| Compound | Symmetry | System | Functional | Remark | Result | expt. |
|---|---|---|---|---|---|---|
| (112̄0) Hf₂Ti₂CN₃ surface | R3̄m | 6.3 Å slab | DFT (r2SCAN) | - | work function φ 3.46 eV | - |
| Ag₂Cr₃Se₆Te | P6̄2m | - | rev-vdW-DF2 | - | magnetic moment 0.16 Bohr magnetons per atom | - |
| Na2Mn2PAs | P4mm | O substituting for P, 1 in 4 | DFT (PBEsol) | - | substitutional energy -0.47 eV | - |
| TaWO₄ | P6̄m2 | Sb_Ta, sublattice concentration 1/4 | DFT-LDA | - | electronic density of states near the Fermi level (within about 0.4 eV) 0.217 states/eV per atom | - |
| (0001) hcp cobalt metal surface | P6₃/mmc | 17.8 Å slab | DFT (PBEsol) | - | work function φ 5.11 eV | work function 5.1 eV (hcp, (0001) face, 300 K, photoemission) |
| Mn2FeGe | Ama2 | - | DFT (PBE) | - | electronic density of states near the Fermi level (within about 0.2 eV) 0.770 states/eV per atom; spin polarisation in the vicinity of the Fermi level 12.74 %; largest local magnetic moment (spin contribution) 1.705 μ_B | - |
| zinc-blende GaAs | F-43m | - | DFT (PBE) | - | bulk modulus K 60 GPa | bulk modulus 74.8 GPa (single crystal, 300 K, from single-crystal elastic constants) |
| CoNiCu | Imm2 | (010) surface, 9.0 Å film | DFT (PBEsol) | - | magnetic moment 0.79 Bohr magnetons per atom | - |
| Mg2Cl3Br | P-6m2 | (11-20) surface, 10.8 Å film | DFT (PBEsol) | - | calculated energy band gap 2.99 eV | - |
| TaN | P-6m2 | Nb substituting for Ta, under -2.4% of biaxial strain in the (0001) plane, 1 in 18 | DFT (PBEsol) | - | electronic density of states near the Fermi level (within about 0.4 eV) 0.052 states/eV per atom | - |
| NbWS₄ | P6̄m2 | biaxially strained by +3% in the (0001) plane | GFN1-xTB (tight binding) | - | electronic density of states near the Fermi level (within about 0.4 eV) 0.499 states/eV per atom | - |
| Ba₃CaH₈ | Pm3̄m | - | DFT (PBE) | - | lattice parameter a 6.118 angstrom | - |
| (100) LaSiGeTaO₈ surface | I4̄m2 | 10.4 Å slab | HSE06@PBE | - | CBM depth below vacuum 3.60 eV | - |
| W2ReO9 | Cmmm | N substituting for O (site 1 of 4), 1 in 18 | DFT (PBEsol) | - | substitutional energy 2.94 eV | - |
| (112̄0) Ni₂AsBi surface | P6̄m2 | 5.7 Å slab | DFT (PBE) | doubtful: it includes the strain energy of another functional's geometry | surface energy γ 0.80 J m-2 | - |
| (112̄0) LiNbO3-type lithium metatantalate surface | - | 5.1 Å slab | vdW-DF-C09 | - | calculated minimum direct band gap 3.881 eV | bulk LiTaO3 (R3c): smallest direct gap 4.9 eV (298 K) |